DFT results

Within DFT-PBEsol, CdSnHg2TeS3 (I4/mmm) is found to have a volumetric mass density of 7.796 g/cm^3, a mean NN distance of 2.761 Å, a lattice parameter a of 5.650 Å, a lattice constant c of 22.85 Å, an avg. distance from Te to its 6 NNs of 2.884 Å and an avg. distance from S to its 6 NNs of 2.823 Å. Within DFT-PBE, a sheet of monoclinic ordered W0.5Mo0.5SSe (Pm) (1-layer-thick film) is found to have a theoretical minimum direct energy gap of 1.623 eV. In experiments on W0.5Mo0.5SSe (alloy, P63/mmc), the optical gap is 1.74 eV (nanostructure, UV-Vis absorbance).